Calculated properties

Task: estimate the MACE-MPA-0 (machine-learned potential) result for neutral antisite Ga on the In sublattice in ordered In0.5Ga0.5N in P-4m2 (32-atom cell, from the pure elements).
Answer: energy of formation -1.10 eV

Task: estimate the PBE+D3(BJ) result for a (110)-oriented gamma-CuI surface (8.4 Å film).
Answer: calculated VBM–CBM gap 1.73 eV
As measured, bulk CuI (F-43m) has a band gap of 3.0 eV (approximate).

Task: estimate the PBE result for a thin film exposing the (100) face of TiGeSb (about 7 Å thick, with Sn for the outermost Sb).
Answer: vacuum work function 4.12 eV

Q: What does PET-OMat-S (machine-learned potential) give for a (010)-oriented ordered Mg0.25Cd0.25Zn0.5O surface in Amm2 (12.0 Å film)?
A: The surface formation energy is 2.15 J/m².

Q: What does LDA give for the (11-20) surface of Cd2Zn3S4Se in R3m (4.0 Å film)?
A: The EA is 3.74 eV.

Task: estimate the rev-vdW-DF2 result for a two-dimensional crystal of α-PtO2 in P-3m1 (1 layer).
Answer: EA 5.58 eV

Q: What does PBEsol give for a (100)-oriented MgTaNbO6 surface in P-42_1m (9.5 Å film)?
A: The EA is 5.16 eV.

Task: estimate the PET-OMAD-S (machine-learned potential) result for ordered Sc0.75In0.25N in P4/mmm.
Answer: cell volume per atom 11.5 Å3/atom

Q: What does vdW-DF-C09 give for a neutral Rb vacancy in Rb2MoAgCl6 in Fm-3m (30-atom cell) (remark: doubtful)?
A: The net spin magnetization integrated over the cell is 8 μ_B.

Task: estimate the PBE result for ordered In0.6Al0.4P in R3m.
Answer: calculated VBM–CBM gap 1.16 eV
In experiments on In0.6Al0.4P (alloy, P63mc), the band gap is 2.23 eV (nanostructure, 300 K, photoluminescence).

Q: What does PBEsol give for a neutral vacant Ni site (site 1 of 2) in MnNi3F8 in P2/m (24-atom cell, from the pure elements) (remark: doubtful)?
A: The energy of formation is 1.32 eV.

Task: estimate the r2SCAN+SOC result for an As-on-Ge substitution (site 4 of 4) in Si3CGe2 in Cm (12.5% As).
Answer: density of electronic states g(E) within roughly 0.4 eV on either side of the Fermi level 0.116 states/eV per atom

Q: What does MS2 give for a two-dimensional crystal of Ge3H (with Br for the outermost H)?
A: The calculated direct band gap is 0.625 eV.

Q: What does LDA (VWN) give for a (110)-oriented Heusler Co2ZnGe surface (8.0 Å film)?
A: The calculated VBM–CBM gap is 0.00 eV.

Q: What does PET-OMAD-S (machine-learned potential) give for ordered InP0.6Sb0.4 in R3m?
A: The cell volume per atom is 28.8 Å3/atom.

Task: estimate the r2SCAN result for In substituting for Cd in CdSiCTe in R3m (1 in 7).
Answer: density of electronic states g(E) within roughly 0.4 eV on either side of the Fermi level 0.177 states/eV per atom

Task: estimate the PW91 result for a (11-20)-oriented CuPt-type In0.5Al0.5P surface (8.0 Å film).
Answer: calculated direct band gap 1.745 eV
Experimentally, In0.5Al0.5P (alloy, F-43m) has a smallest direct gap of 2.69 eV (film, 5 K).

Task: estimate the PBEsol result for neutral antisite Ca on the Zn sublattice (site 2 of 3) in CaZnO2 in P3m1 (36-atom cell).
Answer: average displacement of first-nearest-neighbor atoms away from the defect site 0.212 Å and maximum host-atom displacement 0.263 Å

Q: What does PBE give for a (10-10)-oriented AuCuSn2 surface in P-3m1 (3.7 Å film)?
A: The mean NN distance is 2.662 Å, the slab thickness between the outermost nuclei is 1.912 Å and the min. internuclear distance is 2.660 Å.

Q: What does LDA give for NiFe in P-6m2?
A: The density of electronic states g(E) within roughly 0.2 eV on either side of the Fermi level is 1.172 states/eV per atom, the average Fermi velocity is 2.843 10⁵ m/s, the spin polarisation near the Fermi level is -22.77 % and the maximum local spin moment is 2.137 μ_B.
Experimentally, NiFe (alloy, Fm-3m) has an ordered moment of 2.6 μB (for Fe, neutron diffuse scattering).

Q: What does MACE-MPA-0 (machine-learned potential) give for a (100)-oriented Ta2O5 surface in Cmmm (5.8 Å film)?
A: The surface formation energy is 0.60 J/m².

Task: estimate the SevenNet-0 (machine-learned potential) result for a neutral C vacancy (site 3 of 3) in ZrTa4C5 in R-3m (40-atom cell, from the pure elements).
Answer: energy of formation 0.75 eV

Task: estimate the PBE result for TiVO4 in Pmn21.
Answer: maximum local spin moment 0.891 μ_B

Task: estimate the rev-vdW-DF2 result for a neutral W vacancy in WO2 in P63/mmc (24-atom cell).
Answer: average displacement of first-nearest-neighbor atoms away from the defect site 0.075 Å and maximum host-atom displacement 0.122 Å